Calculated properties

CsNaPtH6 (space group P312, #149)
functional: r²SCAN + spin-orbit coupling
r2SCAN-calculated gap including spin-orbit effects: 4.26 eV

LuMg2MnH8 (space group P-3m1, #164)
functional: r²SCAN + spin-orbit coupling
r2SCAN-calculated gap including spin-orbit effects: 1.41 eV

SrBON (space group P2_1/c, #14)
functional: r²SCAN + spin-orbit coupling
r2SCAN-calculated gap including spin-orbit effects: 3.90 eV

Zr2ON2 (space group P1)
functional: r²SCAN + spin-orbit coupling
r2SCAN-calculated gap including spin-orbit effects: 2.14 eV

GaPaI6 (space group C2/m, #12)
functional: r²SCAN + spin-orbit coupling
r2SCAN-calculated gap including spin-orbit effects: 0.84 eV

BaBiO2(NO3) (space group Cm, #8)
functional: r²SCAN + spin-orbit coupling
r2SCAN-calculated gap including spin-orbit effects: 2.48 eV

CsK2Cu3P2 (space group R-3m, #166)
functional: r²SCAN + spin-orbit coupling
r2SCAN-calculated gap including spin-orbit effects: 1.25 eV

MgS2O6·6H2O (space group P-1)
functional: r²SCAN + spin-orbit coupling
r2SCAN-calculated gap including spin-orbit effects: 6.25 eV

full-Heusler Sr2AuBi
functional: r²SCAN + spin-orbit coupling
r2SCAN-calculated gap including spin-orbit effects: 0.44 eV

Cu2Zn3(AsO4)4 (space group P1, #1)
functional: r²SCAN + spin-orbit coupling
r2SCAN-calculated gap including spin-orbit effects: 0.89 eV

Na3PaI2Cl6 (space group C2/m, #12)
functional: r²SCAN + spin-orbit coupling
r2SCAN-calculated gap including spin-orbit effects: 0.72 eV

β-Li3GaF6
functional: r²SCAN + spin-orbit coupling
r2SCAN-calculated gap including spin-orbit effects: 7.62 eV

Cs2Cd2Po2S (space group C2/m, #12)
functional: r²SCAN + spin-orbit coupling
r2SCAN-calculated gap including spin-orbit effects: 1.03 eV

Ac2UO6 (space group Immm)
functional: r²SCAN + spin-orbit coupling
r2SCAN-calculated gap including spin-orbit effects: 1.75 eV

LaCuS2 (space group Pnma, #62)
functional: r²SCAN + spin-orbit coupling
r2SCAN-calculated gap including spin-orbit effects: 1.89 eV

CsH2PO3Se (space group Cm, #8)
functional: r²SCAN + spin-orbit coupling
r2SCAN-calculated gap including spin-orbit effects: 4.32 eV

Bi3HfNbO9 (space group P2_1, #4)
functional: r²SCAN + spin-orbit coupling
r2SCAN-calculated gap including spin-orbit effects: 2.91 eV

Se2F (space group P1, #1)
functional: r²SCAN + spin-orbit coupling
r2SCAN-calculated gap including spin-orbit effects: 0.64 eV

C5H10N10O2 (space group P-1)
functional: r²SCAN + spin-orbit coupling
r2SCAN-calculated gap including spin-orbit effects: 3.56 eV

Na2YWO4(PO4) (space group Ibca, #73)
functional: r²SCAN + spin-orbit coupling
r2SCAN-calculated gap including spin-orbit effects: 5.35 eV

C12H4Cl8CrN2 (space group C2/c, #15)
functional: r²SCAN + spin-orbit coupling
r2SCAN-calculated gap including spin-orbit effects: 1.53 eV

monoclinic SiAs
functional: r²SCAN + spin-orbit coupling
r2SCAN-calculated gap including spin-orbit effects: 1.20 eV
measured: band gap = 1.45 eV (powder, diffuse reflectance)

K4CdAs2 (space group R-3m, #166)
functional: r²SCAN + spin-orbit coupling
r2SCAN-calculated gap including spin-orbit effects: 1.02 eV

Rb2Y2HfSe6 (space group C2/m, #12)
functional: r²SCAN + spin-orbit coupling
r2SCAN-calculated gap including spin-orbit effects: 1.81 eV

CsNbN2 (space group Fd-3m, #227)
functional: r²SCAN + spin-orbit coupling
r2SCAN-calculated gap including spin-orbit effects: 2.00 eV

Li3TaO4 (space group P2/c, #13)
functional: r²SCAN + spin-orbit coupling
r2SCAN-calculated gap including spin-orbit effects: 5.08 eV
measured: Li3TaO4 (alloy, Fm-3m): band gap = 4.65 eV

C10H18CdN4O8 (space group C2/m, #12)
functional: r²SCAN + spin-orbit coupling
r2SCAN-calculated gap including spin-orbit effects: 4.55 eV

PbCeF6 (space group P2/c, #13)
functional: r²SCAN + spin-orbit coupling
r2SCAN-calculated gap including spin-orbit effects: 1.74 eV

LiTlSrF6 (space group P312)
functional: r²SCAN + spin-orbit coupling
r2SCAN-calculated gap including spin-orbit effects: 4.34 eV

MoS2 (space group P63/mmc)
functional: r²SCAN + spin-orbit coupling
r2SCAN-calculated gap including spin-orbit effects: 1.33 eV

Cs2PdBr2Cl2 (space group Cmmm, #65)
functional: r²SCAN + spin-orbit coupling
r2SCAN-calculated gap including spin-orbit effects: 1.64 eV

CsH2AsO3S (space group Cm)
functional: r²SCAN + spin-orbit coupling
r2SCAN-calculated gap including spin-orbit effects: 4.01 eV